DFT results

[DFT-PBEsol] orthorhombic ordered Ta0.8Nb0.2N in Amm2, -3% (001) biaxial strain: average volume per atom = 10.2 Å³/atom
[DFT-PBEsol] trigonal Al2GaPAs2 in P3m1: average volume per atom = 22.0 Å³/atom
[rev-vdW-DF2] hexagonal MoSSe in P63mc, +0.8% (0001) biaxial strain: average volume per atom = 19.7 Å³/atom
[PET-MAD-S 1.6 (machine-learned potential)] trigonal W3NbCN3 in P3m1: average volume per atom = 10.5 Å³/atom
[PET-OMAD-S (machine-learned potential)] CdHgSeTe in R3m: average volume per atom = 31.5 Å³/atom
[PET-OMAD-S (machine-learned potential)] cubic K2SeBr6 in Fm-3m: average volume per atom = 30.8 Å³/atom [experiment: volume 30.91 Å³/atom (diffraction)]
[SevenNet-0 (machine-learned potential)] tetragonal SmB5P in P4mm, +3.6% axial strain in the [001] direction: average volume per atom = 11.9 Å³/atom
[DFT-r2SCAN] orthorhombic W2Ta2HfC5 in Imm2, +2.4% axial strain in the [010] direction: average volume per atom = 11.2 Å³/atom